{"compound": "MnP-type SnPd", "system": "compare: mixture", "expt.": "volume = 18.74 Å³/atom (diffraction)", "method": "LDA", "V_LDA [A^3/atom]": 18.47, "formation energy in the local density approximation [eV/atom]": -0.572}
{"compound": "(10-10) Al2SiB2 surface", "space_group": "#185", "method": "r2SCAN", "remark": "may be polar", "surface energy σ [J m⁻²]": 1.80}
{"compound": "CuPN2", "space_group": "#122", "method": "HSE06", "computed Eg^dir [eV]": 3.64}
{"compound": "AlNaSi", "space_group": "#129", "method": "r2SCAN", "formation enthalpy [eV/atom]": -0.15}
{"compound": "(111) Sc5Sr2O9 surface", "space_group": "#12", "method": "r2SCAN", "ionisation energy [eV]": 2.92}
{"compound": "AlTiHf2B4", "space_group": "#194", "method": "r2SCAN", "formation enthalpy [eV/atom]": -0.89}
{"compound": "GeSe", "space_group": "#198", "expt.": "GeSe (Pnma): volume = 22.91 Å³/atom (diffraction)", "method": "r2SCAN", "mean atomic volume [A^3/atom]": 25.2}
{"compound": "Rb2WO4", "space_group": "I4/mmm", "method": "r2SCAN", "net magnetization [μB per atom]": 0.00}